Simulation summary

[r2SCAN] Mn4Ir7Ge6 (Im-3m) (remark: the magnetic order is undecided): net spin moment = 1.09 μ_B/atom
[the Bethe-Salpeter equation (on r2SCAN's bands)] V2O3(SeO4)2 (C2/c): BSE-calculated electron–hole binding energy of the lowest-lying spin-singlet exciton = 1.356 eV, exciton singlet–triplet splitting = 416.4 meV, E(first non-dark singlet) − E(S1) = 4 meV, E(first bright exciton) − E(S1) = 374 meV
[r2SCAN] Y2AuSi3 (Fmmm): net spin moment = 0.00 μ_B/atom
[r2SCAN] SrYCu10 (Pmmm): calculated electronic band gap = 0.00 eV
[Boltzmann equation in the hybrid HSE06] Ca3WO6 (P2_1/c), temperature: 300: average lattice thermal conductivity at 300 K from the Boltzmann transport equation (HSE06) = 2.31 W/m·K, lowest directional lattice thermal conductivity at 300 K from the Boltzmann transport equation with HSE06 = 2.20 W/m·K, κL,max/κL,min at 300 K (HSE06, BTE) = 1.12, mean relative phonon linewidth at 300 K (BTE, HSE06) = 4.85 %, relative coherence contribution to the lattice thermal conductivity at 300 K (BTE, HSE06) = 28.35 %
[r2SCAN+rVV10] rock-salt SrTe (Fm-3m): ρ = 4.81 g/cc, E_compound − E_competing phases = -337 meV/atom, cohesive energy per atom = 4.25 eV per atom [experimental value: density 4.83 g/cm³ (rock-salt), cohesive energy 660 kJ/mol (heats of formation)]
[r2SCAN] Ti4GaN2 (Cmcm), (130) surface: surface energy per unit area = 1.82 J/m²
[PBE0] In2SiO5 (Pnnm): static relative permittivity = 7.4
[r2SCAN+U] KCrO2 (P63/mmc): atomic volume = 12.0 A^3/atom [experimental value: KCrO2 (R-3m): volume 11.97 Å³/atom (diffraction)]
[r2SCAN+rVV10] Zn5In2Te8 (I-4m2): atomic volume = 30.6 A^3/atom
[r2SCAN] EuPaS4 (I4_1/amd): net spin moment = 0.00 μ_B/atom
[HSE06] Ba2VN3 (Cmce): calculated electronic band gap = 2.40 eV
[r2SCAN+U] Fe2GeO5(1-10) (P-1): surface energy per unit area = 1.08 J/m²
[Boltzmann equation in r2SCAN] ordered CuAlTe0.5Se1.5 (C2): proportion of κL due to wave-like phonon tunnelling at 300 K (Boltzmann equation, r2SCAN) = 1.61 %, r2SCAN Boltzmann-transport lattice thermal conductivity anisotropy (highest/lowest direction) at 300 K = 1.18, smallest principal value of the lattice thermal conductivity tensor at 300 K from the Boltzmann transport equation with r²SCAN = 5.19 W/m·K, average frequency-normalised phonon linewidth at 300 K (Boltzmann transport, r2SCAN) = 1.80 %, average κL at 300 K (BTE, r2SCAN) = 5.71 W/m·K
[r2SCAN] HfTaN (P4/nmm), (110) surface: surface energy per unit area = 2.05 J/m²
[r2SCAN] CdIn5O8 (F-43m): shear modulus μ = 45 GPa, E-modulus = 123 GPa
[r2SCAN+U with independent particles and r2SCAN+U's gap] FeTi2O5 (Cmcm): ε∞ (IPA) = 5.50, optical absorption coefficient α at 589 nm = 4.05 per μm, maximum theoretical power conversion efficiency (PCE) of a solar absorber layer 30 nm thick = 5.1 %
[r2SCAN] Ni2Ir (Cmcm): rms group velocity of electrons at the Fermi energy = 2.98 10⁵ m/s, plasma frequency along the a axis = 5.76 eV, b-axis plasma frequency = 3.82 eV, plasma frequency ωp along c = 5.25 eV
[r2SCAN] AuHg (P63/mmc): shear modulus μ = 11 GPa, E-modulus = 33 GPa
[r2SCAN+U] Pr2NiZrO6 (P2_1/c): shear modulus μ = 72 GPa, E-modulus = 188 GPa
[r2SCAN] Zr2Ti2C3(101) (C2/m): E_vac − EF = 3.47 eV
[r2SCAN] Y4ZrN5 (C2/m): ρ = 6.13 g/cc, E_compound − E_competing phases = 2 meV/atom, cohesive energy per atom = 6.58 eV per atom, total density of states (TDOS) at EF = 0.14 per eV per atom
[r2SCAN+U] spinel MgFe2O4: atomic volume = 10.8 A^3/atom [experimental value: volume 10.43 Å³/atom (diffraction)]
[QSGW] AgIn2AsTe2 (I-4m2): QSGW direct band gap = 0.71 eV
[r2SCAN] Sc8CN3 (R-3m): r2SCAN square-wire resistivity ρ (w = 8 nm, T = 300 K, any SOC correction included) = 30.9 μΩ·cm, r2SCAN Drude scattering time τ of electrons at 300 K, including any SOC correction = 16.9 fs, r2SCAN Ziman electron-phonon resistivity at 77 K, SOC-corrected where applicable = 1.62 μΩ·cm, r²SCAN intraband plasma frequency with spin-orbit coupling correction, if any = 3.31 eV, temperature coefficient of the phonon-limited resistivity at 300 K (r2SCAN, with any spin-orbit correction) = 0.445 % per K, ρ_max/ρ_min over directions (r2SCAN, SOC-corrected where applicable) = 4.43
[evGW0] Ca2CdAs2 (Cmc2_1): calculated electronic band gap = 1.88 eV [experimental value: band gap 1.0 eV (UV/vis absorption)]
[r2SCAN+rVV10] HfTiN2 (P4/mmm), (210) surface: E_vac − EF = 2.76 eV
[r2SCAN+U, with independent particles] Cr2GeO6 (P42/mnm): thin-film extinction coefficient (k) at λ = 248 nm = 1.21, film n at 248 nm = 2.48
[the Boltzmann equation for a metal (on r2SCAN's electron-phonon coupling, with PBEsol's spin-orbit correction)] IrO3 (R-3c): electron MFP at 300 K (r²SCAN, incl. SOC correction if any) = 5.5 nm, phonon-limited electrical resistivity at 300 K = 52.21 μΩ·cm, r2SCAN square-wire resistivity ρ (w = 8 nm, T = 300 K, any SOC correction included) = 55.7 μΩ·cm, r2SCAN Drude scattering time τ of electrons at 300 K, including any SOC correction = 15.7 fs, ρ_max/ρ_min over directions (r2SCAN, SOC-corrected where applicable) = 1.88, minimum over directions of the phonon-limited resistivity ρ at 300 K (r2SCAN, with SOC correction if any) = 35.95 μΩ·cm
[r2SCAN] Bi3MgO7 (Pnma): ΔEf = -1.30 eV per atom
[r2SCAN] LaMn6Ge6(001) (Cmmm): surface energy per unit area = 1.01 J/m²
[r2SCAN] Cu5Zn2Ge (Pm), (201) surface: surface energy per unit area = 1.01 J/m²